compound  space group  case  method  remark  volume [Å³ per atom]  expt.
PdPtZn2  P4/mmm  -  GGA-PBE  -  14.5  -
cubic double perovskite TaBiBa2O6  -  -  PET-OMat-S (machine-learned potential)  -  16.4  -
rock-salt LaS  Fm-3m  -  CHGNet 0.3.0 (machine-learned potential)  -  25.4  volume = 25.08 Å³/atom (diffraction)
cubic perovskite barium zirconate  -  uniaxial strain ∥ [001]: +0.75%  r²SCAN  -  14.9  unstrained BaZrO3 (Pm-3m): volume = 14.73 Å³/atom (diffraction)
Mg6CdZnSe8  Cmmm  -  revPBE+D3  -  21.1  -
Zr2CB  No. 123  -  GGA-PBEsol  -  13.5  -
Si3Ge5  No. 25  (100) in-plane biaxial strain of -0.75%  Tersoff (force field)  -  21.4  -
tiemannite (mercury selenide)  -  (001) in-plane biaxial strain of -1.2%  r²SCAN  -  29.5  unstrained HgSe (F-43m): volume = 28.15 Å³/atom (diffraction)
NbTi4N5  No. 166  uniaxial strain ∥ [11-20]: +1.5%  PET-MAD-S 1.6 (machine-learned potential)  -  9.8  -
VTaO5  No. 31  (010) in-plane biaxial strain of +1.6%  r2SCAN+D3(BJ)  -  13.1  unstrained VTaO5 (Pnma): volume = 16.19 Å³/atom (diffraction)
ZnMnO2  No. 8  -  PET-OMat-S (machine-learned potential)  doubtful  13.3  -
Nb3Ta3CN2  No. 156  -  GGA-PBEsol  -  13.4  -
WC-type tantalum nitride  -  (0001) in-plane biaxial strain of +1.5%  r²SCAN  -  11.1  unstrained TaN (P-6m2): volume = 10.78 Å³/atom (diffraction)
Hf2CTe2  No. 139  -  rev-vdW-DF2  -  25.5  -
beta-silicon nitride  -  uniaxial strain ∥ [0001]: -1.6%  SevenNet-l3i5 (machine-learned potential)  -  10.5  unstrained Si3N4 (P63/m): volume = 10.42 Å³/atom (diffraction)
thortveitite-type magnesium pyroarsenate  -  (001) in-plane biaxial strain of -2%  GGA-PBE  -  12.0  unstrained Mg2As2O7 (C2/m): volume = 11.77 Å³/atom (diffraction)
SiGeO4  No. 65  -  GGA-PBEsol  -  8.7  -
macedonite (lead titanate)  -  -  GGA-PBE  doubtful: it relaxed to a cell whose proportions differ from the given one's by over 8%  14.1  volume = 12.66 Å³/atom (90 K, diffraction)
VScC2  No. 166  (0001) in-plane biaxial strain of +0.75%  PET-MAD-S 1.6 (machine-learned potential)  -  10.6  -
Nb4CN3  No. 156  P3m1 chemical order, 12% hetero-pairs  DFT-LDA  -  10.7  -
AlGaIn2O6  No. 187  (0001) in-plane biaxial strain of -0.5%  GGA-PBEsol  -  11.2  -
Cs2PNO6  No. 6  (100) in-plane biaxial strain of +2%  GGA-PBEsol  -  22.7  -
Al2Cu  P4/mmm  -  DFT-LDA  -  15.5  Al2Cu (I4/mcm): volume = 14.96 Å³/atom (diffraction)
Cd3S2Se  No. 119  -  DFT-LDA  -  25.4  -
SiGe7  No. 156  -  Tersoff (force field)  -  22.3  -
calcite-type titanium borate  No. 167  -  PET-OMat-S (machine-learned potential)  -  9.6  volume = 9.42 Å³/atom (diffraction)
RuPBr  No. 187  at 1 GPa  rVV10  -  20.7  -
Zn4CdS4Te  No. 160  (0001) in-plane biaxial strain of -1%  GGA-PBE  -  22.8  -
Al2PAs  No. 115  (001) in-plane biaxial strain of -2.4%  GGA-PBE  -  21.6  -
AgS4Br  I41/a  -  GGA-PBEsol  -  25.1  -
Ga3P2As  No. 9  (001) in-plane biaxial strain of -2%  PET-OMat-S (machine-learned potential)  -  21.1  -
MoGeSi  I4mm  -  DFT-LDA  -  13.9  -